r²SCAN run on Ba3ZrPb2O9 in P-3m1 finished: elastic stiffness coefficient c33 = 235.4 GPa, elastic stiffness coefficient c44 = 84.43 GPa
LDA run on YSc2Ga3N6 in P3m1 (remark: doubtful: it includes the strain energy of another functional's geometry) finished: E_f = -1.27 eV per atom
PET-OMat-S (machine-learned potential) run on Cs2MnNiI6 in P-3m1, -2.4% uniaxial deformation along [1-100] finished: energy relative to the unstrained structure = 0.844 meV per atom, uniaxial stress σ (positive in tension) = -0.334 GPa
PBEsol run on AlGa2As3 in P3m1 finished: isotropic aggregate V_S = 2.969 km/s, Debye temperature (elastic) = 346.2 K
PBEsol run on InSbSTe2, 2D sheet finished: lowest Γ-point phonon frequency excluding acoustic modes (imaginary reported as negative) = 13.35 1/cm
PET-OMAD-S (machine-learned potential) run on WTiO4 in Cmmm finished: atomic volume = 10.7 Å^3/atom
MACE-MPA-0 (machine-learned potential) run on Sr2RuFeO6 in P4/mmm, +1.5% uniaxial deformation along [110] finished: atomic volume = 12.6 Å^3/atom
PBEsol run on Hf2Si4C3Ge3 in P3m1 finished: mass density = 5.789 g/cc, mean NN distance = 2.133 Å, lattice constant a = 3.719 Å, lattice constant c = 17.32 Å, mean first-shell distance ⟨R⟩ for the Hf site = 2.152 Å
PBE run on Pt3Zn3Ge2 in Pm finished: average DOS within approximately ±0.2 eV of the Fermi level = 0.316 states/eV per atom
PBEsol run on YInAl2N4 in P4/mmm finished: effective mass of electrons = 0.16 m₀
PW91 run on Y2TaNbO8 in C2, +1.5% uniaxial deformation along [010] finished: energy relative to the unstrained structure = 1.536 meV per atom, uniaxial stress σ (positive in tension) = 2.534 GPa
LAK run on CdCl2, 2D sheet, biaxial strain ε_∥ = +0.8% finished: electron affinity χ = 3.89 eV
PBE run on LaCoAl2 in Cmmm finished: average DOS within approximately ±0.2 eV of the Fermi level = 0.953 states/eV per atom
LDA run on Al3NPAs in P3m1 finished: E_f = -0.64 eV per atom
PBE+D3(BJ) run on W3MoSe2Te6 in Pm finished: atomic volume = 23.7 Å^3/atom
PBEsol run on Rb4HfSe4 in P-43m finished: modulus of rigidity (Hill average) = 7.51 GPa, E_Hill = 19.43 GPa, elastic stiffness coefficient c11 = 30.22 GPa, elastic stiffness coefficient c12 = 8.51 GPa, elastic stiffness coefficient c44 = 5.84 GPa
TASK run on MoSTe in R3m, P = 2 GPa finished: harmonic average of the effective mass of holes over crystal directions = 0.710 m₀
r²SCAN run on MgZnHf2O6 in R3 finished: elastic stiffness coefficient c33 = 239.3 GPa, elastic stiffness coefficient c44 = 53.21 GPa, Poisson's ratio (Voigt–Reuss–Hill average) = 0.325, polycrystalline longitudinal sound velocity = 5.697 km/s, isotropic aggregate V_S = 2.900 km/s, Debye temperature (elastic) = 428.6 K
PBE run on RuCoAgAl in F-43m finished: atomic volume = 14.1 Å^3/atom
PBEsol run on Hf2TiGeO8 in Cm finished: atomic volume = 12.9 Å^3/atom
LDA run on ScNiSb in F-43m, lattice parameters set to ScPtSb values (remark: doubtful: the gap is so narrow that the bands may be inverted) finished: effective mass of electrons = 0.91 m₀
PBE run on Na2MnCl4 in Pbam, +3% uniaxial deformation along [001] finished: harmonic average of the effective mass of holes over crystal directions = 2.484 m₀, largest single-site spin moment (m_max) = 4.468 Bohr magnetons, energy relative to the unstrained structure = 2.056 meV per atom, uniaxial stress σ (positive in tension) = 0.985 GPa
PBE run on Nb2O5 in Cmmm, +0.8% uniaxial deformation along [100] finished: atomic volume = 14.2 Å^3/atom [experiment: unstrained Nb2O5 (C2/c): volume = 11.91 Å³/atom (diffraction)]
PBE+U run on Cr2SbO6 in P42/mnm finished: largest single-site spin moment (m_max) = 2.710 Bohr magnetons